When a neutral Ga-on-Al antisite defect (Ga_Al) in Ga₂Al₂GeO₈ (space group C2/m) (26-atom cell, from the pure elements) is calculated with MACE-MPA-0 (machine-learned potential), the formation energy is 3.00 eV.
We ran RPBE on MnCoB₄ (1 1 0) (space group Pmm2) (9.4 Å film) and found that its density of states within about 0.2 eV of the Fermi level is 0.381 states/eV per atom.
We ran DFT-LDA on a two-dimensional structure of SnHfO₃ (space group R-3) (2 layers) and found that its ionization potential is 5.26 eV.
We ran r2SCAN meta-GGA on a substitutional Cu impurity at the Zn site (Cu_Zn) in Mg₃ZnO₄ (space group C2/m) (1 in 4) and found that its net spin moment of the cell is 1 μB and its largest spin moment on one atom is 0.666 μB.
We ran HSEsol on KNaI₂ (11-20) (space group R-3m) (9.4 Å film) and found that its ionization potential is 6.29 eV.
We ran DFT (PBEsol) on a substitutional Te impurity at the Sb site (Te_Sb) in Ir₂SbAsS₂ (space group P2₁) (1 in 4) and found that its lattice constant a is 5.916 Å, its lattice constant b is 5.916 Å, its lattice constant c is 5.922 Å and its change in volume per atom is 0.410 %.
We ran DFT (PBE) on Ag substituting for Pd in Pt3PdSi2 (space group C222) (1 in 4) and found that its substitution energy is 1.57 eV.
As measured, FeCoNi (alloy, Fm-3m) has a shear modulus of 65 GPa (isotropic average from single-crystal sound velocities). As measured, FeCoNi (Fm-3m) has a Young's modulus of 162 GPa (polycrystal) and a Poisson's ratio of 0.35 (polycrystal). We ran MACE-MPA-0 (machine-learned potential) on FeCoNi (space group C2/m) and found that its shear modulus (Hill average) is 73.93 GPa, its Young's modulus (Hill average) is 193.3 GPa, its Poisson's ratio (Hill average) is 0.308, its longitudinal speed of sound in a polycrystal is 5.602 km/s, its transverse speed of sound in a polycrystal is 2.953 km/s and its elastic Debye temperature is 437.7 K.
When IrMoO₅ (0 1 0) (space group Amm2) (3.9 Å film) is calculated with r2SCAN meta-GGA, the work function is 5.78 eV.
Experimentally, bulk HfO2 (monoclinic, P21/c) has a smallest direct gap of 5.61 eV (powder, 300 K, diffuse reflectance). When monoclinic HfO₂ (0 1 0) (space group P2₁/c) (5.2 Å film) is calculated with HSE03, the computed smallest direct gap is 2.882 eV.
When RhCo (11-20) (space group R-3m) (3.9 Å film) is calculated with DFT (PBEsol), the mean distance to the nearest neighbour is 2.403 Å, the distance between the film's outermost nuclei is 2.498 Å and the shortest distance between two atoms is 2.213 Å.
In the lab, TaS2 (P63/mmc) shows a = 3.317, c = 12.11 Å (powder XRD) and a density of 6.86 g/cm³ (hexagonal). When 2H-TaS2 (space group P63/mmc) is calculated with PBE+D3(BJ), the lattice constant a is 3.301 Å, the lattice constant c is 12.04 Å, the density is 7.162 g/cm³, the mean distance to the nearest neighbour is 2.467 Å and the mean spacing of the layers is 6.021 Å.